Calculated properties

Within BEEF-vdW, the (10$\bar{1}$0) surface of Ti$_{3}$Co$_{2}$Cu (space group P$\bar{3}$m1, trigonal) (14.5 Å slab) (remark: doubtful: it includes the strain energy of another functional's geometry) is found to have a specific surface energy of 2.20 J/m².
Li substituting for In in rock-salt InSe (space group Fm-3m) (1 in 16) was studied in r2SCAN, where its cell parameter a equals 5.825 Å, its mean dopant–neighbour distance over the 6 closest atoms equals 2.854 Å and its volume change per atom equals -2.017 %.
CsCl-type VRu was studied in PBEsol, where its cell parameter a equals 2.971 Å, its theoretical density equals 9.629 g cm⁻³, its nearest-neighbor distance averaged over all atoms equals 2.573 Å and its average distance from V to its 8 nearest neighbors equals 2.573 Å. When it is measured, a = 3.003 Å (polycrystal, X-ray diffraction).
YNi$_{6}$Ge$_{6}$ (space group P$\bar{3}$1m, trigonal) was studied in PBEsol, where its density of states within about 0.4 eV of the Fermi energy equals 0.551 states/eV per atom.
A Fe-on-Co substitution ($\mathrm{Fe_{Co}}$) (site 2 of 3) in WCo$_{4}$Al (space group P$\bar{3}$m1, trigonal) (1 out of 24) was studied in PBEsol, where its density of states within about 0.4 eV of the Fermi energy equals 1.311 states/eV per atom, its spin polarization near the Fermi level equals -5.34 %, its cell spin magnetic moment equals 4.721 Bohr magnetons and its highest spin magnetic moment among all atomic sites equals 0.565 Bohr magnetons.
Within r2SCAN-L, a Cd-on-Pd substitution ($\mathrm{Cd_{Pd}}$) (site 2 of 3) in SrPd$_{12}$ (space group Immm, orthorhombic) (1 out of 24) (remark: doubtful: it includes the strain energy of another functional's geometry) is found to have a substitution energy of -1.27 eV.
A Bi-on-Ru substitution ($\mathrm{Bi_{Ru}}$) (site 1 of 2) in 9R-BaRuO$_{3}$ (1 out of 6) was studied in HSE06, where its density of states within about 0.4 eV of the Fermi energy equals 0.326 states/eV per atom.
Ga$_{2}$Se$_{3}$ (space group C2/m, monoclinic) was studied in LDA, where its computed E$_{g}$ (direct) equals 1.014 eV. As measured, Ga2Se3 (α, sphalerite, F-43m) has a smallest direct gap of 2.1 eV.
Neutral Ge on the Al site ($\mathrm{Ge_{Al}}$) (next to 3 Ge and 1 Pt) in Y$_{2}$PtAl$_{6}$Ge$_{4}$ (space group R$\bar{3}$m, rhombohedral) (52 atoms/cell) was studied in PBEsol, where its density of states within about 0.4 eV of the Fermi energy equals 0.276 states/eV per atom.
Within LDA, the (100) surface of Rb2MnHgCl6 (space group Fm-3m) (7.2 Å film) (remark: not the ground state; doubtful: the run may have ended in a false, metastable or unconverged electronic or spin state) is found to have a highest spin magnetic moment among all atomic sites of 2.943 Bohr magnetons.
Within r2SCAN+rVV10, an In-on-Zn substitution ($\mathrm{In_{Zn}}$) (site 2 of 3) in Cd$_{3}$HgZn$_{3}$Te$_{7}$ (space group Cm, monoclinic) (1 out of 9) is found to have a computed largest gap near E$_{F}$ of 0.856 eV and a computed E$_{gap}$ (HOMO-LUMO) of 0.000 eV.
Within HSE06, the (001) surface of Rh$_{5}$Ni$_{4}$ (space group I4/mmm, tetragonal) (5.5 Å slab) is found to have a magnetic moment of 1.10 μB per atom.